{"formula": "CaPt₂Be₂", "sg": "No. 139", "case": "(116) facet", "xc": "DFT (r2SCAN)", "surface energy [J/m²]": 1.43}
{"formula": "Sr₂LaY₂Se₄I₂", "sg": "No. 156", "xc": "r²SCAN+rVV10", "modulus of elasticity in shear [GPa]": 16, "elastic modulus [GPa]": 43}
{"formula": "ruthenium triiodide", "sg": "No. 59", "xc": "hybrid DFT (HSE06)", "calculated minimum direct band gap [eV]": 1.05, "calculated Eg (with SOC) [eV]": 0.98}
{"formula": "Nb₈V₂Tc₄O₇", "sg": "No. 123", "xc": "DFT (r2SCAN)", "V/N [Å3/atom]": 12.9}
{"formula": "TiTc₃", "sg": "No. 225", "xc": "DFT (r2SCAN)", "density [g/cc]": 9.77, "decomposition energy ΔEd (compound minus competing phases) [meV/atom]": 56, "cohesive energy per atom [eV per atom]": 6.13, "density of states at the Fermi level [per eV per atom]": 0.70}
{"formula": "Sc₄InSe₆", "sg": "No. 63", "xc": "r²SCAN with the coupling to phonons", "r2SCAN Sommerfeld coefficient [mJ/(mol K²)]": 8.60}
{"formula": "germanium monoarsenide", "sg": "No. 164", "xc": "r²SCAN+D4", "E_form [eV per atom]": -0.03}
{"formula": "Sr₂Bi₂ZnTi₃O₁₂", "sg": "No. 35", "xc": "DFT (r2SCAN)", "total magnetic moment per atom [μ_B/atom]": 0.00}
{"formula": "Tl5V3O12", "sg": "C2/c", "xc": "r²SCAN+U", "V/N [Å3/atom]": 15.9}
{"formula": "Zn₂BeSe₂Br₂", "sg": "No. 115", "xc": "hybrid DFT (HSE06)", "E_form [eV per atom]": -0.95}
{"formula": "MgNiZn2Ge", "sg": "P4/nmm", "xc": "DFT (PBEsol)", "E_form [eV per atom]": -0.17}
{"formula": "RhSn", "sg": "No. 189", "xc": "DFT (r2SCAN)", "calculated VBM–CBM gap [eV]": 0.00}
{"formula": "AlMo(BO₃)₂", "sg": "No. 148", "case": "temperature: 300, mass of: Al, mass: 96.0", "xc": "Boltzmann equation in r²SCAN, with Al's mass set to 96", "remark": "without scattering by spins", "r2SCAN Boltzmann-transport lattice thermal conductivity κ_lat at 300 K, averaged over x, y and z, with the mass of one element artificially changed [W/mK]": 26.64, "lattice thermal conductivity along the most conductive direction at 300 K (BTE, r2SCAN, atomic mass of one element changed) [W/mK]": 28.44, "minimum over directions of the lattice thermal conductivity κl at 300 K from r2SCAN Boltzmann transport with mass substitution on one element [W/mK]": 23.03, "κL,max/κL,min at 300 K (r²SCAN, BTE, mass of one element modified)": 1.24, "direction-averaged κL at 300 K without isotope scattering (r2SCAN phonon BTE, modified atomic mass for one element) [W/mK]": 27.41, "a-axis lattice thermal conductivity κ_lat at 300 K with mass substitution on one element (r2SCAN, phonon BTE) [W/mK]": 28.44}
{"formula": "Ca₅Ir₃O₁₂", "sg": "No. 189", "xc": "DFT (r2SCAN)", "average C_abs/V of a small sphere in water (λ = 400–700 nm) [μm² per μm³]": 7.3}
{"formula": "orthorhombic dibarium silicate", "case": "temperature: 300", "xc": "Boltzmann equation in the hybrid HSE06", "directionally averaged HSE06 κL at 300 K [W/mK]": 0.90, "HSE06 Boltzmann-transport lattice thermal conductivity κl along the poorest-conducting direction at 300 K [W/mK]": 0.77, "ratio of largest to smallest principal lattice thermal conductivity at 300 K from the phonon Boltzmann equation at the HSE06 level": 1.31, "mean relative phonon linewidth at 300 K (BTE, HSE06) [%]": 7.56, "coherence fraction κC/κL at 300 K (HSE06, BTE) [%]": 40.93}
{"formula": "La₂NiTiO₆", "sg": "No. 2", "experiment": "La2NiTiO6 (P21/c): ordered moment 2.05 μB (for Ni, 1.5 K, neutron powder diffraction)", "xc": "r²SCAN+U", "maximum on-site magnetic moment [μ_B]": 1.66, "magnetization [T]": 0.00, "FM stabilisation energy against the most favourable competing order [meV per magnetic atom]": -56}